Calculated properties

At the PBEsol level, tetragonal InNaTe2 (I4/mcm) shows a density of 5.425 g/cm³, a mean distance to the nearest neighbour of 2.987 Å, a lattice constant a of 8.219 Å, a lattice constant c of 7.124 Å and a mean distance from the In site to its 4 nearest neighbours of 2.822 Å. Experiment gives InNaTe2 (I4/mcm) a = 8.33, c = 7.27 Å.

At the PBEsol level, monoclinic ordered Ga0.5In0.5N (C2/m) shows a density of 7.814 g/cm³, a mean distance to the nearest neighbour of 2.089 Å, a lattice constant a of 16.48 Å, a lattice constant b of 3.155 Å, a lattice constant c of 5.517 Å and a β of the conventional cell of 109.1 °.